First-principles data

Experimentally, Cr2SiO4 (Fddd) has a = 5.7, b = 9.585, c = 11.165 Å (diffraction, on the paper's own axes). chromium(II) orthosilicate (space group Fddd) was studied in DFT-LDA (remark: it relaxed far from the starting structure), where its a-axis lattice constant equals 5.751 Å, its cell parameter along the b axis equals 9.453 Å and its c-axis lattice parameter equals 10.485 Å.

Within r²SCAN+U, LuMnO3 (space group P63cm) is found to have a G (polycrystalline average) of 80.1 GPa, an isotropic modulus of elasticity E of 209 GPa, a Poisson coefficient ν in the isotropic approximation of 0.302, a C11 of 239 GPa, a C12 of 125 GPa and a C13 of 129 GPa.

Within r²SCAN0, dysprosium gallium garnet (DGG) is found to have an optical dielectric constant of 3.52.

ZrCuCsS₃ (space group Cmcm) was studied in LAK, where its formation energy from the elements equals -1.51 eV per atom.

Experimentally, Er (P63/mmc) has a volume of 30.50 Å³/atom (43 K, diffraction). Within r²SCANh, hcp erbium metal is found to have a V/N of 31.5 Å^3/atom.

As measured, AgGaS2 (I-42d) has an electronic permittivity of 5.7 (chalcopyrite). Within r²SCAN with independent particles and HSE06's gap, chalcopyrite AGS (r2SCAN-optimized structure) is found to have an optical dielectric constant of 5.89.

Experimentally, Rh2Y (Fd-3m) has a = 7.459 Å (C15 Cu2Mg type). cubic Laves phase Rh₂Y was studied in r²SCAN, where its a-axis lattice constant equals 7.499 Å.

Na3VB6O13 (space group P212121) was studied in HSE06+D3, where its formation energy from the elements equals -2.48 eV per atom.

When RhCeAs (Pnma) is measured, the bulk modulus is 70 GPa (250 K, synchrotron powder XRD in a diamond anvil cell to 2.5 GPa). RhCeAs (space group Pnma) was studied in optB86b-vdW, Reuss's bound, as under hydrostatic pressure, where its K0 equals 88 GPa.

Pt₂B (space group P6₃/mmc) was studied in optB86b-vdW, where its total magnetic moment per atom equals 0.00 μB per atom.

Within vdW-DF-cx, EuK₂SiSe₅ (space group P2₁/c) is found to have a formation energy from the elements of -1.12 eV per atom.

monoclinic aluminum molybdate was studied in r²SCAN0, where its V/N equals 14.8 Å^3/atom.